DFT results

Task: estimate the GFN1-xTB (tight binding) result for CSi3 [C2/m] (remark: without LO-TO splitting).
Answer: top zone-centre optical mode 684 cm-1

Q: What does r2SCAN+D3(BJ) give for HgB2C8N8 [P-3m1] (-1.5% biaxial strain in the (0001) plane) (remark: without LO-TO splitting)?
A: The top zone-centre optical mode is 2344 cm-1.

Task: estimate the PBEsol result for Ba2N2Te [No. 12] (remark: without LO-TO splitting).
Answer: top zone-centre optical mode 1577 cm-1

Task: estimate the r²SCAN result for ε-Bi2O3 [Pccn] (-3% biaxial strain in the (100) plane) (remark: without LO-TO splitting).
Answer: top zone-centre optical mode 620 cm-1

Task: estimate the PET-OMAD-S+D3(BJ) (machine-learned potential) result for CS2 [Cmce] (at 3 GPa) (remark: doubtful: it relaxed to a cell whose proportions differ from the given one's by over 8%; without LO-TO splitting).
Answer: top zone-centre optical mode 1554 cm-1
In the lab, CS2 (Cmce) at ambient pressure shows a highest zone-centre phonon of 1530 cm⁻¹ (ATR infrared).

Task: estimate the r²SCAN result for MgLaNi2Sb2 [P-3m1] (on the lattice of MgLaNi2As2) (remark: without LO-TO splitting).
Answer: top zone-centre optical mode 339 cm-1

Task: estimate the PET-MAD-S 1.6 (machine-learned potential) result for In2B3P4As [R3m] (remark: without LO-TO splitting).
Answer: top zone-centre optical mode 740 cm-1

Task: estimate the PBEsol result for TiLuNO2 [No. 24] (remark: without LO-TO splitting).
Answer: top zone-centre optical mode 869 cm-1